Computed values

r²SCAN predicts that hexagonal ZrPd2Zn3 intermetallic in P6/mmm has a cell volume per atom of 15.9 A^3/atom.
r²SCAN+U gives triclinic Fe2NiO24P6V3 in P1 a cell volume per atom of 11.9 A^3/atom.
r²SCAN+U gives cubic radium nickel tungsten oxide (Ra2NiWO6) in Fm-3m a cell volume per atom of 13.8 A^3/atom.
r²SCAN+rVV10 gives triclinic C13H14AgClN2O4S2 in P-1 a cell volume per atom of 10.4 A^3/atom.
As measured, CoNb2O6 (Pbcn) has a volume of 11.32 Å³/atom (diffraction). r²SCAN+U gives monoclinic cobalt niobium oxide (CoNb2O6) in C2/m a cell volume per atom of 11.5 A^3/atom.
r²SCAN predicts that tetragonal yttrium gallium silicide (Y5GaSi2) in I4/mcm has a cell volume per atom of 24.9 A^3/atom.
r²SCAN predicts that hexagonal chromium manganese germanide (CrMn6Ge6) in P6/mmm has a cell volume per atom of 14.1 A^3/atom.
r²SCAN gives Ca2ScO3 in Immm a cell volume per atom of 12.6 A^3/atom.